Simulation summary

We ran DFT-PBEsol on ZrTi2HfO8 in Amm2 and found that its average distance between Ti and its 8 nearest neighbours is 2.145 Å.
When O3-ScNaO2(11-20) surface (7.9-Å-thick slab) is calculated with DFT-PBEsol, the mean NN distance is 2.111 Å, the film thickness t from the outermost nuclear positions is 6.364 Å and the shortest interatomic contact is 1.990 Å.
We ran HSE06@PBE on δ-gallium monoselenide in P6_3mc and found that its computed largest gap near EF is 1.516 eV and its computed E_LUMO − E_HOMO is 1.516 eV. As measured, GaSe (P63mc) has a band gap of 3.5 eV (film, 1 layer, 77 K, scanning tunnelling spectroscopy).
When MgZnSi2O6 in C2/c is calculated with DFT-PBEsol, the theoretical density is 3.666 g/cm³, the mean NN distance is 1.702 Å, the lattice parameter a is 9.684 Å, the lattice constant b is 9.123 Å, the lattice parameter c is 5.302 Å and the cell angle beta (conventional cell) is 110.7 degrees.